{"formula": "Zr2YO5Cl", "sg": "P2_1/c", "xc": "r2SCAN", "G-modulus [GPa]": 46, "E [GPa]": 110}
{"formula": "Hg2Al4GeSiAs8", "sg": "Pm", "xc": "r2SCAN with spin-orbit coupling", "VB-edge spin splitting Δv from r2SCAN [meV]": 0.000, "linear spin-splitting coefficient at the valence band maximum (r2SCAN) [eV Å]": 0.09, "Rashba-like share of the spin pattern at the top of the valence band (r2SCAN meta-GGA) [%]": 50, "fraction of the valence-band-edge spin texture along a single axis (r2SCAN) [%]": 100, "overall single-axis fraction of the VBM spin texture (r2SCAN) [%]": 75}
{"formula": "Ti3BN", "sg": "Cmcm", "case": "(130) surface", "xc": "PBEsol", "WF [eV]": 4.0}
{"formula": "Sr11P6O2", "sg": "C2", "xc": "r2SCAN", "energy relative to competing phases [meV/atom]": 49}
{"formula": "WSe", "sg": "P6_3/m", "case": "(21-30) surface", "xc": "r2SCAN", "WF [eV]": 5.4}
{"formula": "ZnErTlS3", "sg": "Cmcm", "xc": "HSE06", "remark": "4f levels left out", "theoretical VBM–CBM gap [eV]": 3.1}
{"formula": "Rb5AsSe4", "sg": "P2_1", "xc": "HSE06+D3", "cell volume per atom [Å3/atom]": 36}
{"formula": "IrRu3Si4", "sg": "Im-3m", "xc": "r2SCAN", "magnetization M [μB per atom]": 0.0}
{"formula": "Zn3Ca5Ge4O16", "sg": "P-1", "case": "Co-on-Ca substitution", "xc": "the study of a defect in HSE06 (in r2SCAN's lattice)", "HSE06 donor charge transition level below the conduction band minimum [eV]": 3.58, "HSE06 depth of the defect's deepest level from the nearer band edge [eV]": 1.08}
{"formula": "Mo2LiN3", "sg": "P6_322", "xc": "r2SCAN", "mass density [g/cm3]": 6.95, "energy relative to competing phases [meV/atom]": -130, "crystal binding energy relative to isolated atoms [eV/atom]": 5.33}
{"formula": "Mg2Lu2O5", "sg": "Cmcm", "xc": "r2SCAN", "mass density [g/cm3]": 7.72, "energy relative to competing phases [meV/atom]": 120, "crystal binding energy relative to isolated atoms [eV/atom]": 6.27}
{"formula": "(H3O)2(NO2)(NO3)3", "sg": "P1", "xc": "r2SCAN+rVV10", "enthalpy of formation [eV/atom]": -0.6}
{"formula": "full-Heusler TlNa2Sb", "xc": "HSE06", "theoretical lowest direct bandgap [eV]": 0.82}
{"formula": "Al2ZnMgO5", "sg": "P3m1", "case": "(11-20) surface", "xc": "r2SCAN", "surface energy γ [J/m²]": 2.1}
{"formula": "kappa-Al2O3", "xc": "GW (G₀W₀@r2SCAN)", "theoretical VBM–CBM gap [eV]": 8.6, "experimental value": "Al2O3 (α, R-3c): band gap 8.7 eV (single crystal)"}
{"formula": "Bi2Mg2Ba", "sg": "P-3m1", "xc": "r2SCAN+rVV10", "magnetization M [μB per atom]": 0.0}
{"formula": "Mo6Zn7Ca5O30", "sg": "P-1", "xc": "r2SCAN", "bulk elastic modulus [GPa]": 41}
{"formula": "MoSi2N4", "sg": "P6_3/mmc", "xc": "HSE06", "theoretical lowest direct bandgap [eV]": 2.59, "theoretical SOC-corrected band gap [eV]": 2.25, "experimental value": "MoSi2N4 (P-6m2): band gap 1.94 eV (film, 2D layer grown by CVD)"}
{"formula": "β-HfMo2O8", "sg": "C2/c", "case": "interstitial Ru", "xc": "the study of a defect (r2SCAN, against HSE06's band edges)", "defect formation energy at mid-gap under the most favorable growth conditions [eV]": 0.35, "formation energy of interstitial Ru at mid-gap, referenced to elemental Ru [eV]": -0.18}
{"formula": "Ag2HfI2Cl4", "sg": "P2/c", "xc": "G₀W₀@r2SCAN (with r2SCAN's spin-orbit coupling added)", "smallest direct bandgap in single-shot GW (G₀W₀) with spin–orbit effects [eV]": 3.03, "theoretical G₀W₀+SOC gap difference Eg(direct) − Eg(fundamental) [eV]": 0.00}
{"formula": "K2Y5Bi4Se2", "sg": "R-3m", "xc": "r2SCAN+rVV10", "mass density [g/cm3]": 5.78, "energy relative to competing phases [meV/atom]": 26, "crystal binding energy relative to isolated atoms [eV/atom]": 4.32, "D(EF) [per eV per atom]": 0.15}
{"formula": "hexagonal Be3N2", "xc": "HSE06", "theoretical lowest direct bandgap [eV]": 6.17, "experimental value": "Be3N2 (Ia-3): band gap 3.8 eV (film, ellipsometry)"}
{"formula": "AlRe5WV3", "sg": "I4/mmm", "case": "(102) surface", "xc": "LDA", "surface energy γ [J/m²]": 3.7}
{"formula": "Pb3LiSiSe4Cl3", "sg": "P6_3", "case": "(10-10) surface, alternate slab termination", "xc": "r2SCAN", "surface energy γ [J/m²]": 0.2}
{"formula": "WCu4O5", "sg": "I-4", "xc": "r2SCAN+U+rVV10", "magnetization M [μB per atom]": 0.0}
{"formula": "Al3F11", "sg": "P21/c", "xc": "r2SCAN", "mass density [g/cm3]": 3.17, "energy relative to competing phases [meV/atom]": 11, "crystal binding energy relative to isolated atoms [eV/atom]": 4.76}
{"formula": "TaPtAl", "sg": "Cmcm", "xc": "r2SCAN", "cell volume per atom [Å3/atom]": 16}
{"formula": "ThNd2O4Te", "sg": "P4/mmm", "xc": "HSE06", "enthalpy of formation [eV/atom]": -3.4}
{"formula": "Cu3CaO4", "sg": "Pm-3n", "xc": "HSE06", "magnetization M [μB per atom]": 0.0}
{"formula": "NiLi2O2", "sg": "R-3m", "xc": "r2SCAN+U+rVV10", "remark": "the magnetic order is undecided", "magnetization M [μB per atom]": 0.1}
{"formula": "MgNiIn", "sg": "F-43m", "xc": "r2SCAN", "mass density [g/cm3]": 5.78, "energy relative to competing phases [meV/atom]": 116, "crystal binding energy relative to isolated atoms [eV/atom]": 3.02, "D(EF) [per eV per atom]": 0.53}
{"formula": "Zn4Sr", "sg": "I4/mmm", "case": "(110) surface", "xc": "r2SCAN", "WF [eV]": 3.6}